First-principles data

Calculations on Br substituting for S in Ag2CdSnS2Se2 (Fmm2) (1 in 8) with SevenNet-0 (machine-learned potential) yield a substitutional energy of -0.51 eV.
Calculations on a neutral Ag-site vacancy in AlCu2Ag (P4mm) (32-atom cell) with r2SCAN yield a mean outward displacement of first-shell atoms from the defect site of -0.044 angstrom and a largest displacement of a host atom of 0.095 angstrom.
Calculations on Cu5Au4Ni (P4/mmm) with PET-OMat-S (machine-learned potential) yield a mean atomic volume of 14.1 Å3/atom.
Calculations on Pd-site Zn in GaNiPd (P4/nmm) (1 in 8) with SCAN+rVV10 (remark: doubtful: it includes the strain energy of another functional's geometry) yield a substitutional energy of 0.68 eV.
Calculations on Co-site Zr in C15 Co2Nb (Fd-3m) (6.25% Zr) with PBEsol yield a mean density of states in a window of roughly ±0.4 eV centred on E_F of 1.448 states/eV per atom.
Calculations on Te-site Sb (site 1 of 4) in ordered ZrTa0.5Nb0.5Te4 (P-3m1) (1 in 24) with r²SCAN+D3(BJ) yield a lattice parameter a of 3.833 angstrom, a unit cell dimension c of 26.89 angstrom, a doped-site bond distance d_avg, averaged over the 3 nearest neighbours of 2.804 angstrom and a volumetric strain based on volume per atom of -0.699 %.
Calculations on Ga6P5Sb (Cm) with HLE16 yield a theoretical widest gap in the density of states around E_F of 1.245 eV and a theoretical energy separation between the highest filled and lowest empty states of 1.245 eV.
With r2SCAN, we obtain for AuCs3Ge4 (Pmmn) a mean atomic volume of 36.8 Å3/atom. Experiment gives AuCs3Ge4 (Pmmn) a volume of 35.69 Å³/atom (diffraction).
Calculations on a neutral Rh antisite on the Se site in RhNaSe2 (R-3m) (28-atom cell) with PBEsol yield a theoretical widest gap in the density of states around E_F of 0.535 eV and a theoretical energy separation between the highest filled and lowest empty states of 0.000 eV.
Calculations on Se-site Bi (site 2 of 3) in Zn4Cd2S3Se3 (Pmm2) (1 in 6) with r²SCAN+D3(BJ) (remark: doubtful) yield a substitutional energy of 3.04 eV.
Calculations on ordered PdBiTe0.25Se0.75 (R3) with optB88-vdW yield a mean density of states in a window of roughly ±0.4 eV centred on E_F of 0.431 states/eV per atom and a formation energy referenced to the P213 phases of PdBiSe and PdBiTe of 7.398 meV/atom.
With MACE-MPA-0 (machine-learned potential), we obtain for a neutral N-site vacancy (site 3 of 5) in ordered Sc0.4In0.4Ga0.2N (R3m) (30-atom cell, from the pure elements) an energy of formation of 2.14 eV.
With LDA, we obtain for a sheet of Co3NiO8 (R-3m) (1 layer) a mean density of states in a window of roughly ±0.2 eV centred on E_F of 0.695 states/eV per atom, a spin polarisation near the Fermi level of -70.07 % and a largest atomic spin magnetic moment of 0.755 μB.
With BEEF-vdW, we obtain for a neutral Zn antisite on the Nb site (site 2 of 5) in ZnWNb14 (P4/mmm) (32-atom cell) a mean density of states in a window of roughly ±0.4 eV centred on E_F of 1.032 states/eV per atom.
Calculations on Rh6Mg2C (Fm-3m) with PET-OMat-S (machine-learned potential) yield a v_L (polycrystal) of 5.955 km/s, a transverse sound velocity v_t of the polycrystalline aggregate of 3.299 km/s and a Debye temperature Θ_D from the average sound velocity of 455.9 K.
Calculations on Rh3Co3Al2 (Pm) with PBEsol+DMFT yield a theoretical electronic band gap of 0.00 eV.
Calculations on Ag substituting for Rh (next to 8 Cu and 4 Rh) in Rh3Cu4 (I4/mmm) (6.67% Ag) with r2SCAN yield a lattice parameter a of 2.691 angstrom, a unit cell dimension c of 24.41 angstrom, a doped-site bond distance d_avg, averaged over the 12 nearest neighbours of 2.662 angstrom and a volumetric strain based on volume per atom of 0.653 %.
Calculations on Ni2PtPd3Fe3 (Cm) with optB88-vdW yield a net magnetization of 1.28 Bohr magnetons per atom.
Calculations on Ga2Mg2Ca2Sr (11-20) (R-3m) (12.1 Å film) with BEEF-vdW yield a mean density of states in a window of roughly ±0.2 eV centred on E_F of 0.682 states/eV per atom.
With r²SCAN+SOC, we obtain for the (100) surface of SrRuRhP2 (I-4m2) (3.9 Å film) (remark: doubtful) a mean density of states in a window of roughly ±0.2 eV centred on E_F of 0.613 states/eV per atom.
Calculations on HfTe2Cl2 (C2/m) with PBEsol yield a mean atomic volume of 26.6 Å3/atom.
With LDA, we obtain for In6P2As3Sb (110) (P2/m) (10.3 Å film) a mean density of states in a window of roughly ±0.2 eV centred on E_F of 0.279 states/eV per atom.
With LDA, we obtain for Sn2AuRh (11-20) (P-3m1) (10.4 Å film) a theoretical electronic band gap of 0.00 eV.
Calculations on CoV7 (100) (I4/mmm) (8.2 Å film) with PBEsol yield a mean density of states in a window of roughly ±0.2 eV centred on E_F of 1.150 states/eV per atom.
With EAM (force field), we obtain for CuAgCo2 (R-3m) a lowest zone-center optical phonon frequency (negative if imaginary) of 67.28 cm⁻¹.
With r2SCAN, we obtain for S-site P (site 2 of 4) in a sheet of Mo3TaS4Se4 (1 in 12) a lattice parameter a of 3.311 angstrom, a unit cell dimension b of 11.43 angstrom, a z_max − z_min of the atomic positions of 3.511 angstrom, a doped-site bond distance d_avg, averaged over the 3 nearest neighbours of 2.375 angstrom and a change in the in-plane area per atom of 0.406 %.
Calculations on a neutral Rh vacancy (site 3 of 3) in RuRh2Ga3 (P-3m1) (36-atom cell, from the pure elements) with HSE06 (remark: doubtful: it includes the strain energy of another functional's geometry) yield an energy of formation of 2.49 eV.
Calculations on Sn-site Bi (site 1 of 3) in Sn7Ir5 (I4mm) (1 in 21) with PBEsol yield a substitutional energy of 0.66 eV.
Calculations on ordered In0.2Ga0.6Al0.2Sb (010) (Cm) (6.6 Å film) with r2SCAN yield an EA of 4.55 eV.
With PBEsol, we obtain for a neutral S-site vacancy (next to 1 Hg, 2 Mg and 1 Zn) in Zn3HgMg2S6 (Cm) (36-atom cell, from the pure elements) an energy of formation of 2.34 eV.
With HISS, we obtain for a 2D sheet of cobalt(III) chloride (CoCl3) (P-31m) (1 layer) a theoretical electronic band gap of 4.13 eV.
With SG4, we obtain for FeB-type zirconium monosilicide (110) (5.0 Å film) (remark: doubtful: it includes the strain energy of another functional's geometry) a surface energy γ of 2.16 J m⁻².